- tetragonal tin silicide SnSi4 (I-4m2), (001)-plane biaxial strain: -2%: GFN1-xTB (tight binding) volume per atom 23.2 Å³/atom
- triclinic C6H16Cu2N2O12 (P-1): MACE-MPA-0+D3(BJ) (machine-learned potential) volume per atom 9.6 Å³/atom; vs measured: volume 9.22 Å³/atom (293 K, diffraction)
- SrClI (C2/m): r2SCAN+rVV10 volume per atom 36.1 Å³/atom
- 75R-carborundum (R3m): MS-B86bl volume per atom 10.5 Å³/atom; vs measured: volume 10.34 Å³/atom (diffraction)
- cubic intermetallic Ir7In (Fm-3m): HSE06 volume per atom 14.5 Å³/atom
- cubic tellurium (Te) (Pm-3m): vdW-DF3-opt1 volume per atom 31.9 Å³/atom; vs measured: Te (P3221): volume 33.77 Å³/atom (diffraction)
- orthorhombic H5PCl2 (Imm2): SevenNet-l3i5+D3(BJ) (machine-learned potential) volume per atom 17.8 Å³/atom
- orthorhombic tin silicide SnSi2 (Pmna), +3% uniaxial deformation along [010]: r2SCAN volume per atom 24.4 Å³/atom
- Pt2ZnGe2 (P-3m1), at 8 GPa: PET-MAD-S 1.6 (machine-learned potential) volume per atom 16.0 Å³/atom
- tetragonal strontium aluminum tantalate (Sr2AlTaO6) (P4/mmm), input structure: variant 1 in space group P4/mmm: r2SCAN volume per atom 12.0 Å³/atom
- orthorhombic intermetallic CoAg2Ni6Cu6 (Fmm2), at a pressure of 6 GPa: PBEsol volume per atom 11.3 Å³/atom
- orthorhombic calcium cadmium titanium oxide CaCdTi4O8 (Amm2): r2SCAN+D3(BJ) volume per atom 10.5 Å³/atom
- tetragonal Sr2CoO2Cl2 (I4/mmm): rev-vdW-DF2 volume per atom 17.4 Å³/atom
- trigonal intermetallic CsLiHg4Bi2 (P3m1): MACE-MPA-0 (machine-learned potential) volume per atom 33.9 Å³/atom
- cubic BaCaRuGaO6 (F-43m): SevenNet-l3i5 (machine-learned potential) (remark: not the ground state) volume per atom 12.6 Å³/atom
- monoclinic intermetallic Pd2CoSn4 (C2/m), (001)-plane biaxial strain: +3%: PET-MAD-S 1.6 (machine-learned potential) volume per atom 20.4 Å³/atom
- orthorhombic TaZr2Ru4Ge2Si2 (Immm): PET-OMAD-S (machine-learned potential) volume per atom 15.4 Å³/atom
- MgGa2Te4 (I422), at 2 GPa: LDA volume per atom 27.0 Å³/atom
- rhombohedral Ga6AlP6As (R3m), at a pressure of 2 GPa: r2SCAN volume per atom 20.2 Å³/atom
- BC8 elemental silicon, +2.4% uniaxial deformation along [001]: PET-MAD-S 1.6 (machine-learned potential) volume per atom 18.6 Å³/atom; vs measured: unstrained Si (Ia-3): volume 18.26 Å³/atom (diffraction)
- wurtzite-kesterite CZSiS, (001)-plane biaxial strain: -1.5%: HSE06 volume per atom 18.0 Å³/atom; vs measured: unstrained Cu2ZnSiS4 (Pmn21): volume 18.26 Å³/atom (296 K, diffraction)
- monoclinic Ga2Al6N4Sb3As (Cm), +4.5% uniaxial deformation along [010]: PET-OMAD-S (machine-learned potential) volume per atom 18.4 Å³/atom
- monoclinic intermetallic Ba4MgAgSn4 (Cm): r2SCAN volume per atom 34.9 Å³/atom
- Pb3Zn3S2Se4 (P3m1): LDA volume per atom 26.6 Å³/atom